InGaO3 in Cm, monoclinic (+3% uniaxial strain along [001], other dimensions held) was studied in PBEsol, where its strain energy equals 7.654 meV per atom and its applied uniaxial stress (σ > 0 for tension) equals 7.229 GPa.
Within PBE, Cd2ZnSSe2 in I-4m2, tetragonal (remark: without LO-TO splitting) is found to have a highest Γ-point phonon frequency of 256 cm-1.
Within PET-OMat-S (machine-learned potential), Ti2NbN3 in P-3m1, trigonal (remark: without LO-TO splitting) is found to have a highest Γ-point phonon frequency of 568 cm-1.
Within PBE+D3(BJ), InGa3Se2S2 in P3m1, trigonal (+2% biaxial strain in the (0001) plane) is found to have a strain perpendicular to the (0001) plane of -1.203 %.
Within PET-OMAD-S (machine-learned potential), Si5C3Ge2 in R3m, rhombohedral is found to have a lowest optical phonon frequency at Γ (imaginary shown as negative) of 72.13 cm-1.
Within PBEsol, TaWAl6 in P4/mmm, tetragonal is found to have an electronic density of states near the Fermi level (within about 0.2 eV) of 0.458 states/eV per atom, a G_Hill of 90.93 GPa, an E_VRH of 225.8 GPa, an elastic stiffness c11 of 219.0 GPa, an elastic stiffness c12 of 143.9 GPa and an elastic stiffness c13 of 74.19 GPa.
Within PBE, Pd2AuBi in Fm-3m is found to have an electronic density of states near the Fermi level (within about 0.2 eV) of 0.343 states/eV per atom and a Fermi velocity averaged over the Fermi surface of 8.360 10⁵ m/s.
Experiment gives unstrained Ba2ZnWO6 (Fm-3m) a volume of 13.37 Å³/atom (diffraction). Ba2ZnWO6 in Fm-3m (+1.2% uniaxial strain along [110]) was studied in PET-MAD-S 1.6+D3(BJ) (machine-learned potential), where its volume per atom equals 13.3 A^3/atom.
CuGaSiO4 in Cc, monoclinic (+3% biaxial strain in the (001) plane) was studied in r2SCAN, where its volume per atom equals 11.7 A^3/atom.
BaFe2HfO6 in R3, rhombohedral was studied in LDA+U, where its net spin moment equals 0.00 μ_B/atom.
Within r2SCAN, phenacite-type germanium nitride (started as P63) (remark: doubtful: it includes the strain energy of another functional's geometry) is found to have an energy difference ΔE with respect to the P63/m phase of -0.01 meV per atom.
Within EAM (force field), TaPt3 in Pmmn (-3% biaxial strain in the (001) plane, other dimensions held) is found to have a strain energy of 45.92 meV per atom and an average in-plane stress (tensile positive) of -16.51 GPa.